Calculated properties

## BiSbTe3 (space group R3m, #160), freestanding sheet, 2 monolayers
r2SCAN+rVV10 results
calculated E_g^dir: 0.605 eV

## ZrTi2N3 (space group Immm), (001) surface, 13.9 Å film
PBE results
work function: 3.33 eV

## NaLaO2, (110) film, about 8 Å thick, with Sm for the outermost La
PBE results
remark: doubtful: the gap is so narrow that the bands may be crossed or inverted
calculated VBM–CBM gap: 0.06 eV

## (100)-oriented W2MoSi6 surface (space group Fmmm, #69), 6.8 Å thin film
PBE results
mean nearest-neighbour distance: 2.550 angstrom
film thickness measured between the outermost atomic centers: 4.622 angstrom
smallest interatomic separation: 2.522 angstrom

## cubic perovskite CsSrF3
PBE results
unit-cell parameter a: 4.829 angstrom
mass density: 4.093 g/cc
mean nearest-neighbour distance: 2.614 angstrom
average bond length from Sr to its 6 closest atoms: 2.414 angstrom
observed: a = 4.75 Å

## WMoGe2Si2 (space group Cmmm, #65), Ga on the Ge site (Ga_Ge), substitution level 1/12
PBE results
substitution energy: -0.16 eV

## Bi2Te3 (space group R-3m, #166), freestanding sheet, 2 monolayers
PBEsol+D3 results
CBM depth below vacuum: 4.51 eV
observed: Bi2Te3 (R-3m): electron affinity 5.2 eV

## (010)-oriented GeSiC surface (space group C2/m, #12), 6.9 Å thin film
PBE results
electronic density of states near the Fermi level (within about 0.2 eV): 0.259 states/eV per atom

## InGaN2, slab cut parallel to the (11-20) plane, approximately 8 Å thick, indexed in the ordered unit cell, with Y on the outermost In sites
PBEsol results
VBM depth below vacuum: 3.48 eV

## TiNiSi (space group F-43m, #216)
MACE-MPA-0 (machine-learned potential) results
average volume per atom: 14.4 Å³ per atom
observed: TiNiSi (Pnma): volume 13.19 Å³/atom (diffraction)

## NbWMo2 (space group Cmm2, #35)
PET-MAD-S 1.6 (machine-learned potential) results
lowest zone-center optical phonon frequency (negative if imaginary): 93.53 cm⁻¹

## La4Hf3ZrO14 (space group R-3m, #166)
r2SCAN results
directional harmonic mean hole mass ⟨1/m_h*⟩⁻¹: 0.826 m0
VRH shear modulus G: 93.25 GPa
isotropic Young's modulus in the Voigt–Reuss–Hill (VRH) scheme: 237.4 GPa
highest zone-center phonon frequency of the computed cell: 754.6 cm⁻¹
mixing energy relative to La2Zr2O7 and La2Hf2O7 in the Fd-3m structure: 0.101 meV per atom
Hill-averaged Poisson ratio: 0.273

## (010)-oriented InGaAlAs3 surface (space group Imm2, #44), 4.2 Å thin film
PBE results
CBM depth below vacuum: 3.87 eV

## CuO (space group P4_2/mmc, #131), P on the O site (P_O), substitution level 1/16
PBEsol results
substitution energy: 2.09 eV

## Mg2STe (space group Pmn2_1, #31)
PET-MAD-S 1.6 (machine-learned potential) results
formation energy from the elements: -1.33 eV per atom

## WMo3S8 (space group Pmm2, #25), Se on the S site (Se_S) (site 4 of 4), substitution level 1/16
SCAN results
remark: doubtful: it includes the strain energy of another functional's geometry
substitution energy: 0.42 eV